Computed values

MoSeTe (P6₃mc) by GLLB-SC => computed minimum direct band gap 1.536 eV
InGa5N6 (Cm) by LDA => computed minimum direct band gap 1.161 eV
Ba2BiTaO6 (Pmm2) by PBE0@PBE => computed minimum direct band gap 4.104 eV [experiment: Ba2BiTaO6 (R-3): band gap = 3.2 eV (film, 40 nm, optical absorption)]
NbGaBa₂O₆ (Pmm2) by HSE06 => computed minimum direct band gap 2.832 eV
Al₃YLa₂O₉ (Cmmm), (001) biaxial strain, ε = +2.4% by PBE => computed minimum direct band gap 3.218 eV
ZrSiC2 (R3m), +4.5% biaxial strain in the (0001) plane by GW (G₀W₀@PBEsol) => computed minimum direct band gap 1.652 eV
Ge6SiO8 (P63mc), on the lattice of Sn6SiO8 by r2SCAN0 => computed minimum direct band gap 4.952 eV
ZnCdSeTe (P3m1), using the MgZnSeTe cell parameters by HSE06@PBE => computed minimum direct band gap 1.679 eV